Fe2AlB2 MAB phase; r²SCAN; heat of formation: -0.31 eV/atom
In3AlO6 in R-3; a model fitted to full electron-phonon transport (PBEsol, on bands fitted to HSE06's); optimised power factor S²σ for hole doping (directional mean, model calibrated on full matrix elements): 7.7 μW/(cm K²)
Y3Cu2In3 in P-62m; r2SCAN+rVV10; spectral width of the hyperbolic region: 0.00 eV; CIELAB chroma C*ab: 8; L*: 76; color coordinate a*: 6; b* value: 4; smallest principal plasma frequency ħω_p: 3.20 eV
PrRhIn in P-62m; r²SCAN (remark: 4f moments left out); magnetization M: 0.00 μ_B/atom
BaPdGa6 (211) in P4/mmm; r²SCAN; workfunction: 3.58 eV
tetragonal SrMoO4; HSE06; calculated minimum direct band gap: 5.24 eV
2H delafossite CuAlO2; r2SCAN+U+rVV10; atomic volume: 9.9 Å3/atom; vs experiment: volume = 9.99 Å³/atom (diffraction)
MgZn2Te3 (13-3) in Cc; r²SCAN; E_surf: 0.33 J/m²
Ba2InO3I in P4/nmm, temperature: 600, bands: hse06, carriers: holes, doping: 19; phonons at Γ and the response to a field (r2SCAN); ε_static as supplied to AMSET: 17.9; effective POP energy: 32 meV
NaCl-type HfB; r²SCAN; atomic volume: 14.1 Å3/atom
Hf2MoSi2 in P4/mbm; r²SCAN; bulk elastic modulus: 183 GPa
Sc3S2 in R-3m, start: r²SCAN; G0W0@r2SCAN; hot-electron lifetime at 2 eV (G0W0): 3.5 fs; electron λ_inel (2 eV, G₀W₀): 1.0 nm; hot-hole lifetime at 2 eV (G0W0): 1.3 fs; G0W0 hole inelastic mean free path at 2 eV: 0.3 nm; electron λ_inel (5 eV, G₀W₀): 0.4 nm
Cu2ScSe3 (20-1) in C2/m; r²SCAN; workfunction: 5.40 eV
HfTaSe4 in C2/m; r²SCAN; magnetization M: 0.00 μ_B/atom
BaIrIn6 (102) in P4/mmm; r²SCAN; workfunction: 3.94 eV
1T-HfSe2 in P-3m1, temperature: 300; HSE06+D3; component of the lattice thermal conductivity tensor along c at 300 K (DFT-HSE06, BTE): 3.18 W/(m·K)
Mg3MnTe4 in P-4m2, temperature: 300, grain: 50, mass of: Mg, mass: 112.4; Boltzmann equation in r2SCAN, with Mg's mass set to 112.4 (remark: without scattering by spins); directionally averaged κL at 300 K from the r2SCAN phonon BTE with one element's mass altered: 7.34 W/(m·K); r2SCAN Boltzmann-transport lattice thermal conductivity κl along the best-conducting direction at 300 K after mass substitution on one element: 7.49 W/(m·K); r2SCAN BTE phonon thermal conductivity κph in the direction of poorest heat conduction at 300 K, with one element assigned a different mass: 7.02 W/(m·K); lattice thermal conductivity anisotropy κ_max/κ_min at 300 K with one element's mass changed (BTE, r2SCAN): 1.07; κ_lat (avg., isotopically pure, 300 K, r2SCAN-BTE, mass of one element modified): 7.55 W/(m·K); a-axis lattice thermal conductivity κ_lat at 300 K with mass substitution on one element (r2SCAN, phonon BTE): 7.49 W/(m·K)
MgCrO4 in Cmcm; HSE06, on the structure from r2SCAN, of the electrons alone, at long wavelengths; birefringence at the HSE06 level: 0.087; n (HSE06): 1.828
Sc8C2N3 in C2/m; r²SCAN; λ⟨ω²⟩ (r2SCAN, with any SOC correction): 315 meV²; Allen-Dynes logarithmic average frequency ωln (r2SCAN, any SOC correction included): 38.0 meV
La2Ce2O7 in Fd-3m; r²SCAN; atomic volume: 15.9 Å3/atom
InAl2N3 in Cmc21; HSE06; calculated minimum direct band gap: 3.51 eV
Al2(CN2)C in P-4m2; r²SCAN; bulk elastic modulus: 128 GPa
CrTiO3(OH) in Pmc21; HSE06, on the structure from r2SCAN+U; ion-clamped dielectric constant: 4.63
ordered ZnTe0.5Se0.5 in I-42d; PBEsol, with HSE06's band energies; product of the electron mobility and the 3/2 power of the relative DOS effective mass: 44 cm2/V·s; p-type weighted mobility μp(md*/m0)^(3/2): 40 cm2/V·s; μh ⊥ c (tetragonal, trigonal or hexagonal): 84 cm2/V·s; electron mobility along the c axis of a tetragonal, trigonal or hexagonal crystal: 970 cm2/V·s; ambipolar carrier mobility: 174 cm2/V·s